{"compound": "Br6CdLi2Sn", "space_group": "R3, no. 146", "system": "(10-10) in-plane biaxial strain of +0.75%", "method": "DFT-PBEsol", "lowest zone-center optical phonon frequency (negative if imaginary) [1/cm]": 50.98}
{"compound": "Cd3SeTe2", "space_group": "Imm2, no. 44", "method": "DFT (LDA)", "calculated smallest direct gap [eV]": 0.253}
{"compound": "AuHfMoZr", "space_group": "P4mm, no. 99", "method": "TPSS", "mean atomic volume [Å3/atom]": 18.8}
{"compound": "MoS6TaV2", "space_group": "R3, no. 146", "system": "5 GPa", "method": "DFT-r2SCAN", "cell parameter a [Å]": 5.678, "lattice parameter c [Å]": 17.21, "density [g/cm^3]": 5.923, "average nearest-neighbor distance [Å]": 2.340, "mean S-site bond distance (CN = 4) [Å]": 2.385}
{"compound": "CN5Zr6", "space_group": "P4/mmm, no. 123", "method": "DFT-PBEsol", "DOS near EF (about ±0.4 eV) [states/eV per atom]": 0.296, "GH [GPa]": 160.7, "Hill Young's modulus EH [GPa]": 400.7, "c11 [GPa]": 468.6, "c12 [GPa]": 213.8, "c13 [GPa]": 111.6}
{"compound": "La2Mg2Pd", "space_group": "I4/mmm, no. 139", "method": "PET-MAD-S 1.6 (machine-learned potential)", "remark": "without LO-TO splitting", "ω_max(Γ) [1/cm]": 218}
{"compound": "h-BN", "space_group": "P63/mmc, no. 194", "system": "ε_[11-20] = +1%, uniaxial", "expt.": "BN (hexagonal (layered), P63/mmc): smallest direct gap = 6.42 eV (film, 300 K, photocurrent excitation spectroscopy)", "method": "DFT-HSE06", "calculated smallest direct gap [eV]": 5.901}
{"compound": "NiTa2S2O4", "space_group": "Cm", "method": "DFT-r2SCAN", "calculated band-gap energy [eV]": 0.73}
{"compound": "As6Ga5In", "space_group": "P31m, no. 157", "method": "DFT-PBEsol", "lowest zone-center optical phonon frequency (negative if imaginary) [1/cm]": 50.27}
{"compound": "AsBiRh2Ti2", "space_group": "P-4m2, no. 115", "method": "PET-OMAD-S (machine-learned potential)", "mean atomic volume [Å3/atom]": 18.1}
{"compound": "Ba2O6PbPt2Sr", "space_group": "Cm, no. 8", "method": "DFT-PBEsol", "remark": "doubtful", "⟨ε∞⟩": 7.172, "static refractive index n(0) averaged over directions": 2.678}
{"compound": "Ag2InZr", "space_group": "P4mm, no. 99", "method": "DFT (LDA)", "E_form [eV atom⁻¹]": -0.15}